Calculated properties

## Sb8Se3 (#166)
r²SCAN+rVV10 results
net magnetic moment: 0.00 μB/atom

## MgHf2C (P63/mmc), compare: elements
BEEF-vdW results
formation energy in BEEF-vdW: -0.440 eV per atom
spread of the formation energy over BEEF-vdW's ensemble: 0.113 eV per atom

## Sc2IrO6 (scandium iridium oxide) (#150)
DFT-r2SCAN results
net magnetic moment: 0.00 μB/atom

## nickel sulphate (#63)
DFT-HSE06 results
volume: 10.8 Å³/atom
measured: volume = 10.68 Å³/atom (diffraction)

## FeTe3O7Cl (#14)
r²SCAN+U+rVV10 results
shear modulus: 22 GPa
Young's modulus: 56 GPa

## CaCu2Zn9 intermetallic (#141), (210) surface plane
DFT-r2SCAN results
surface energy: 1.13 J/m2

## CuC5H6O4·H2O (P21/c)
derived from the RPA on the spins' coupling (on r²SCAN+U's orbitals) results
lead of the best antiparallel order over parallel spins by the RPA: 12 meV per magnetic atom

## ZnNi2O3(O2) (#12)
DFT-r2SCAN results
remark: the magnetic order is undecided
net magnetic moment: 0.25 μB/atom